Simulation summary

wurtzite-derived Zn3MoN4 by HSE06 → calculated direct band gap 3.56 eV
K2S2O7 (space group C2/c) by HSE06 → calculated direct band gap 7.54 eV
barium tantalum oxide BaTa2O6 (space group P-31m, no. 162) by HSE06 → calculated direct band gap 6.12 eV, density 7.01 g/cm^3, energy relative to competing phases -54 meV atom⁻¹; vs expt.: BaTa2O6 (hexagonal, P6/mmm): density 7.65 g/cm³ (experimental density); BaTa2O6 (tetragonal, P4/mbm): band gap 3.8 eV
BaZnOSe (space group P6_3mc, no. 186) by HSE06 → calculated direct band gap 3.14 eV
Al3BC (space group P63/mmc) by HSE06 → calculated direct band gap 2.34 eV
Ca2NiOsO6 (space group P21/c) by r²SCANh → calculated direct band gap 0.74 eV, density 6.28 g/cm^3, energy relative to competing phases -30 meV atom⁻¹; vs expt.: band gap 0.33 eV (polycrystal, transport gap from activated four-probe dc conductivity)
InAsO3 (space group Pnma, no. 62) by HSE06 → calculated direct band gap 3.47 eV
ZnGa2SiAs4 (space group I-42m) by HSE06 → calculated direct band gap 1.68 eV